Simulation summary

- rock-salt VN (Fm-3m): GGA-PBE mean density of states in a window of roughly ±0.2 eV centred on EF 0.803 states/eV per atom, mean carrier speed at the Fermi energy 4.487 10⁵ m/s
- CuInSn (I4mm), at 2 GPa: MS2 (remark: doubtful) mean density of states in a window of roughly ±0.2 eV centred on EF 0.464 states/eV per atom, mean carrier speed at the Fermi energy 9.610 10⁵ m/s
- ordered Sn1.5Si1.5N4 (R3): HSE06@PBE theoretical direct band gap 2.840 eV
- Hf3O8Si (Immm), uniaxially strained by -1.6% along [010]: SevenNet-0 (machine-learned potential) volume per atom 11.4 Å³/atom
- Ni3O6S (R3): r²SCAN (remark: not the ground state) largest atomic spin magnetic moment 1.637 Bohr magnetons
- Co5Ni2Pt3 (P4/mmm): PET-OMat-S (machine-learned potential) Voigt–Reuss–Hill shear modulus 102.5 GPa, VRH-averaged elastic modulus E 240.1 GPa, elastic constant C11 301.5 GPa, elastic constant C12 7.27 GPa, elastic constant C13 74.08 GPa, elastic constant C33 188.5 GPa
- AsBiCd2S6 (P-31m), P-31m-type order, 33% pairs of dissimilar atoms: PET-MAD-S 1.6 (machine-learned potential) energy difference ΔE with respect to the P-31m arrangement having 67% dissimilar-atom pairs 17.18 meV per atom
- HfZr4N5 (R-3m): GGA-PBE mean density of states in a window of roughly ±0.2 eV centred on EF 0.354 states/eV per atom
- ordered W0.5Mo0.5SSe (P3m1): rSCAN theoretical energy band gap 0.71 eV; vs measured: W0.5Mo0.5SSe (alloy, P63/mmc): optical gap = 1.74 eV (nanostructure, UV-Vis absorbance)
- Sc2HgSe2Te2 (R3m): PBE+D3(BJ) formation energy -0.81 eV atom⁻¹
- Ca2Cr15Ga2 (R-3m): GGA-PBE volume per atom 13.8 Å³/atom
- AsBi4 (I4/mmm): MACE-MPA-0 (machine-learned potential) (remark: doubtful: it relaxed to a cell whose proportions differ from the given one's by over 8%) volume per atom 29.5 Å³/atom
- GeHgO3 (R32), under 6 GPa pressure: LDA (remark: doubtful) mean density of states in a window of roughly ±0.2 eV centred on EF 0.028 states/eV per atom
- InO3Sc (R3c), under 10 GPa pressure: GGA-PBEsol lattice constant a 5.342 Å, c-axis lattice parameter 14.05 Å, ρ_calc 5.961 g/cm^3, average nearest-neighbour interatomic distance 2.040 Å, min. Sc–1NN distance 2.027 Å, distance from Sc to its farthest first-shell neighbor 2.154 Å
- zinc-blende ZnSe (F-43m), -1% biaxial strain in the (001) plane: PW91 theoretical direct band gap 1.124 eV; vs measured: unstrained ZnSe (F-43m): band gap = 2.6 eV (0 K)
- CGeSi2 (P-4m2), uniaxially strained by +2% along [110]: GGA-PBEsol energy relative to the unstrained structure 2.902 meV per atom, uniaxial tensile stress (negative in compression) 3.325 GPa
- ScTeCl, sheet, on the lattice of GaTeCl: GGA-PBE theoretical direct band gap 2.131 eV
- BiBr6Cs2Tl (Fm-3m): r2SCAN+D3(BJ) orientationally averaged effective hole mass (harmonic average) 0.199 mₑ
- SnGe7Si4 (Cm), -0.75% biaxial strain in the (010) plane: PET-OMat-S (machine-learned potential) energy relative to the unstrained structure 1.282 meV per atom, mean in-plane stress σ∥ (positive = tensile) -1.131 GPa
- CoTe2, ultrathin sheet: GGA-PBE mean density of states in a window of roughly ±0.2 eV centred on EF 0.659 states/eV per atom
- K5PH2 (P4/mmm): PBE+D3 orientationally averaged effective hole mass (harmonic average) 1.134 mₑ
- AgBr2Cu (P3m1), (0001) in-plane biaxial strain of +1.5%, no out-of-plane cell relaxation: PET-OMat-S (machine-learned potential) energy relative to the unstrained structure 2.404 meV per atom, mean in-plane stress σ∥ (positive = tensile) 0.931 GPa
- AgCuGa2Se4 (I-4), -2% (001) biaxial strain: GGA-PBEsol energy relative to the unstrained structure 4.103 meV per atom, mean in-plane stress σ∥ (positive = tensile) -1.436 GPa
- Li2Mg3As2S (P4/mmm): LDA (remark: doubtful: it includes the strain energy of another functional's geometry) formation energy -0.81 eV atom⁻¹